Calculations on NaScTe2 (sodium scandium telluride) (space group R-3m) with HSE06 hybrid DFT yield a calculated smallest direct band-gap energy E_g,dir of 2.16 eV. With DD-r2SCANH with spin-orbit coupling, we obtain for silver aluminate (space group P6_3/mmc) a calculated energy band gap of 3.40 eV. In the lab, AgAlO2 (Pna21) shows a band gap of 2.95 eV (powder). With r2SCAN meta-GGA, we obtain for Mn2AlC (manganese aluminum carbide) (space group P6_3/mmc) a shear modulus G of 111 GPa and a Young's modulus of 272 GPa. Calculations on NbFe4Au (space group F-43m) with r2SCAN meta-GGA yield a calculated energy band gap of 0.00 eV. Calculations on Li2ZnSnTe4 (lithium zinc tin telluride) (space group I-4) with HSE06 hybrid DFT yield a calculated energy band gap of 1.80 eV. With r2SCAN+DMFT at 600 K with a fixed double counting, paramagnetic, we obtain for the Fe-Ga-Al compound Fe6Ga2Al (space group C2/m) a gap in the paramagnetic DMFT spectral function of 0.0 eV, a largest instantaneous local magnetic moment along one axis from DMFT of 2.24 μB and a long-time local moment from DMFT of 1.57 μB. With r2SCAN meta-GGA, we obtain for chalcopyrite copper aluminum disulfide a mean atomic volume of 18.3 Å^3/atom. In experiments on it, the volume is 18.38 Å³/atom (diffraction). Calculations on the Mn-Os compound MnOs (space group P-6m2) with r2SCAN meta-GGA yield a total magnetic moment per atom of 0.00 μB per atom. Calculations on Cd2ZnSe2S (space group Cmc21) with HSE06, with r2SCAN's spin-orbit correction yield a calculated bandgap of the PV cell absorber of 1.91 eV. With r2SCAN meta-GGA, we obtain for the (213) surface plane of Be2GeP4Sn (space group I-4) a surface formation energy of 1.12 J/m^2. With r2SCAN+rVV10, we obtain for B2Li4O5 (space group Pca2_1) a ρ of 1.85 g/cm³, an energy relative to competing phases of 110 meV atom⁻¹ and a cohesion energy of 5.42 eV per atom. With HSE06 hybrid DFT, we obtain for Ag2InGaTe4 (space group I-4) a calculated smallest direct band-gap energy E_g,dir of 1.08 eV. Measurements on AgGa0.5In0.5Te2 (alloy, I-42d) find a band gap of 1.12 eV (film, 295 K, optical absorption edge). Calculations on the (0001) surface plane of La-Mg-Bi compound LaMg2Bi2 (space group P-3m1) with r2SCAN meta-GGA yield a surface formation energy of 0.49 J/m^2. Calculations on barium hexafluorosilicate (space group R-3m) with HSE06 hybrid DFT yield a calculated smallest direct band-gap energy E_g,dir of 10.16 eV and a calculated band gap with SOC of 10.17 eV. With r2SCAN+rVV10, we obtain for benitoite-type BaO9Si4 a bulk modulus K of 150 GPa. With DFT-LDA, we obtain for Sc4Ru7Ge6 (scandium ruthenium germanide) (space group Im-3m) a shear modulus G of 90 GPa and a Young's modulus of 234 GPa. Calculations on Hf3Ni4As4 (hafnium nickel arsenide) (space group Immm) with r2SCAN meta-GGA yield a heat of formation of -0.72 eV per atom. Calculations on Ti3H2 (space group Immm) with r2SCAN meta-GGA yield a bulk modulus K of 126 GPa. With r2SCAN meta-GGA, we obtain for Ge3Si3V10 (space group Fmm2) a bulk modulus K of 156 GPa. Calculations on the (130) surface plane of CrB-type manganese monoboride with r2SCAN meta-GGA yield a work function φ of 4.44 eV. Calculations on the (112) surface plane of Pt5AgSi (platinum silver silicide) (space group P4/mmm) with r2SCAN meta-GGA yield a surface formation energy of 1.53 J/m^2. With r2SCAN meta-GGA, we obtain for the Cu-Ag compound CuAg5 (space group P4/mmm) a bulk modulus K of 110 GPa. With derived from r2SCAN and from AFQMC on cohesion (with the RPA's size correction), we obtain for BeCdSi2P4 (space group I-42m) an E_coh/V (AFQMC) of 0.2049 eV/Å³. With r2SCAN+rVV10, we obtain for As3SbTe6 (space group Cm) a bulk modulus K of 25 GPa.